Ta3SiC2 (P6_3/mmc), neutral vacant silicon site, Si-rich
functional: DFT-r2SCAN
defect formation enthalpy ΔHf: 0.62 eV

CdIn4P4Se (R3m), neutral vacant selenium site, Se-rich
functional: r²SCAN+rVV10
defect formation enthalpy ΔHf: 2.80 eV

Sc6SiS4 (Cmcm)
functional: DFT-r2SCAN
ρ: 3.45 g/cm3
signed distance to the hull of all other phases (positive above): 18 meV atom⁻¹
E_coh per atom: 5.42 eV per atom
electronic density of states at the Fermi level N(EF): 0.55 per eV per atom

clinopyroxene CaNiGe2O6
functional: DFT-HSE06
largest site-resolved magnetic moment: 1.74 Bohr magnetons
saturation magnetisation μ_0M_s: 0.00 T
energy change from FM to the most stable non-FM ordering: -3 meV per magnetic atom
expt.: ordered moment = 2.09 μB (for Ni, 1.4 K, neutron powder diffraction)

D8m Mo5Si3 (211)
functional: DFT-r2SCAN
surface energy γ: 2.53 J/m²

BaCdCl4 (I4_1/a)
functional: r²SCAN+U ΔSCF, scaled to measurement
estimated energy of the first Ce³⁺ 4f–5d absorption band: 3.82 eV

Sb16Te3 (R-3m), (0001) surface
functional: r²SCAN+D4
surface energy γ: 0.18 J/m²

BiScSe3 (P2_1/m)
functional: the study of doping limits (r²SCAN+rVV10, against HSE06's band edges)
n-type Fermi-level limit below EC: 0.29 eV
E_pin(p-type) − E_VBM: 0.05 eV
larger of the n-type and p-type doping limits: 0.29 eV

Hg6Cd30BO36 (Cm), no spin
functional: DFT-r2SCAN
heat of formation: -1.08 eV per atom

HfZr3N4 (R-3m)
functional: DFT-r2SCAN
modulus of rigidity (G): 160 GPa
Young's modulus E: 401 GPa

Ag2CdSiSe3S (Pc)
functional: r²SCAN+rVV10
heat of formation: -0.46 eV per atom

YZrNi8B2 (11-22) (P6/mmm), no spin
functional: DFT-r2SCAN
vacuum work function: 4.25 eV

Ca5Al2Sb6 (Pbam)
functional: HSE06+D3
computed direct gap Eg^dir: 0.60 eV
computed band gap with SOC: 0.51 eV
ρ: 4.59 g/cm3
signed distance to the hull of all other phases (positive above): -20 meV atom⁻¹
expt.: optical gap = 0.65 eV (Ca5Ga2As6 type, optical absorption), density = 4.31 g/cm³ (theoretical density from unit cell)

zinc-blende MgSe (F-43m)
functional: DFT-r2SCAN
bulk modulus K: 50 GPa
expt.: MgSe (Fm-3m): bulk modulus = 62.8 GPa (powder, energy-dispersive X-ray diffraction under pressure)

CaNb2O4 (Pbcn)
functional: DFT-HSE06
computed energy gap: 2.20 eV

Cd2ZnS3 (Cmc2_1)
functional: r²SCAN+rVV10
heat of formation: -0.84 eV per atom